formula	space group	case	theory	remark	result	observed
Ag4In	No. 87	-	LDA	-	calculated band gap 0.00 eV	-
BeZnSeTe	No. 25	-	WC	-	calculated band gap 1.36 eV	-
V2WMo	No. 225	at 6 GPa	r²SCAN	without LO-TO splitting	highest zone-center phonon 305 cm-1	-
Sc3InAlN5	No. 107	-	HSE06	-	lattice constant a 3.155 Å; lattice constant c 22.21 Å; density 5.207 g/cm³; mean distance to the nearest neighbour 2.127 Å	-
Al4BAs3Sb2	R3m	at 1 GPa	HSE06	-	volume 23.3 Å³/atom	-
CuAl	P4/mmm	-	HSE03	doubtful: this method may have relaxed the cell to another structure than the given one; without LO-TO splitting	highest zone-center phonon 240 cm-1	-
Ti2NbSn	No. 63	-	GGA-PBEsol	-	bulk modulus 139 GPa	-
YSc2Rh3Ni6	No. 12	-	PBEsol+DMFT	-	largest lasting moment of a d shell in the paramagnet 0.239 μB; largest instantaneous moment of a d shell 1.169 μB; mass enhancement of the quasiparticles 1.724	-
PdSe6Br2	No. 2	-	rVV10	without LO-TO splitting	highest zone-center phonon 247 cm-1	-
sodium niobate	No. 99	-	vdW-DF3-opt2	-	volume 12.5 Å³/atom	NaNbO3 (Pbcm): volume 11.89 Å³/atom (diffraction)
Ta2TiB6	No. 191	-	rev-vdW-DF2	-	density of states within about 0.2 eV of the Fermi level 0.258 states/eV per atom	-
In2GaAsBi2	I-4m2	-	HSE06	without LO-TO splitting	highest zone-center phonon 199 cm-1	-